Calculated properties

Hf₂Pt₃ in No. 139, (001)-oriented surface, 7.3 Å film by N12 → calculated bandgap energy 0.00 eV
La3HfBi5 in P63/mcm by DFT (r2SCAN) → cell length a 9.863 angstrom, length of lattice vector c 6.570 angstrom; vs experimental value: a = 9.751, c = 6.509 Å (293 K, X-ray powder diffraction)
AgCo₂Sc₅ in No. 69, Cd_Ag, 1 in 4 by hybrid DFT (HSE06) → density of states N(E) averaged over approximately E_F ± 0.4 eV 0.733 states/eV per atom
As₅In₈N₃ in No. 25, Vac_In× (site 2 of 5), 32-atom cell, from the pure elements by DFT (PBEsol) (remark: doubtful) → formation energy 3.25 eV
F₁₈GeSn₂Sr₃ in No. 71 by DFT (PBEsol) → SrSnF₆–SrGeF₆ mixing energy (Fm3̄m endmembers as reference) 3.306 meV/atom
Fe₈Ga in No. 139 by DFT (PBEsol) → volume 11.1 Å³ per atom
Rh₂Ru in No. 139, (001)-oriented surface, 22.7 Å film by MS-PBEl → electron work function 4.72 eV
Li2AgMnCl6 in P1, neutral Ag-on-Li antisite (site 2 of 2), 30-atom cell, from the pure elements by DFT (PBEsol) → formation energy 2.90 eV
ordered Hg₀.₄Zn₀.₆S in No. 44, (100)-oriented surface, 7.8 Å film by HISS+SOC → E_vac − E_CBM 3.92 eV
AlSiSrZn₂ in No. 107, (100)-oriented surface, 4.2 Å film by r2SCAN+D3(BJ) → surface energy per unit area 1.13 J m⁻²
Au₂CuSc₃ in No. 123, (110)-oriented surface, 7.0 Å film by r2SCAN+rVV10+SOC (remark: doubtful: it includes the strain energy of another functional's geometry) → surface energy per unit area 1.50 J m⁻²
Sr5CaZn4 in P4/mmm, (110) surface, 10.9 Å film by DFT (LDA) → electron work function 1.64 eV